Computed values

We ran r2SCAN+U on FeAl2O3(AsO4) in Cm and found that its atomic volume is 11.1 A^3/atom. We ran r2SCAN+rVV10 on LiMn3VN4 in P-43m and found that its atomic volume is 10.7 A^3/atom. We ran PBE on YFe2Co2 in I4/mmm and found that its atomic volume is 15.1 A^3/atom. We ran PBE on Y2(CN2)3 in C2/m and found that its atomic volume is 13.0 A^3/atom. When Eu3SnI8 in R-3m is calculated with r2SCAN+rVV10, the atomic volume is 42.8 A^3/atom. When Sr4VO5 in R-3m is calculated with r2SCAN+U+rVV10, the atomic volume is 15.3 A^3/atom. In experiments on AgAuCl4 (C2/c), the volume is 24.88 Å³/atom (diffraction). We ran r²SCAN on AgAuCl4 in C2/c and found that its atomic volume is 26.4 A^3/atom. In the lab, CrCl3 (P3212) shows a volume of 22.60 Å³/atom (diffraction). When rhombohedral CrCl3 in R-3 is calculated with r2SCAN+rVV10, the atomic volume is 22.1 A^3/atom. Experiment gives KAuS (Cmcm) a volume of 26.89 Å³/atom (diffraction). We ran r2SCAN+rVV10 on KAuS in Cmcm and found that its atomic volume is 26.3 A^3/atom. We ran r²SCAN on ReRuP in Pnma and found that its atomic volume is 13.2 A^3/atom. We ran BEEF-vdW on LiAgMnS2 in Fdd2 and found that its atomic volume is 19.8 A^3/atom. We ran r²SCAN on CuGa5S4 in I-4 and found that its atomic volume is 20.7 A^3/atom. We ran r2SCAN+rVV10 on Sr4Cu2Fe2O9 in P4/mmm and found that its atomic volume is 13.0 A^3/atom. When RhSeI in P63mc is calculated with rev-vdW-DF2, the atomic volume is 24.4 A^3/atom. We ran r2SCAN+U on Ti8O11 in Cm and found that its atomic volume is 11.0 A^3/atom. When NaTaSe2 in P63/mmc is calculated with r²SCAN, the atomic volume is 20.2 A^3/atom.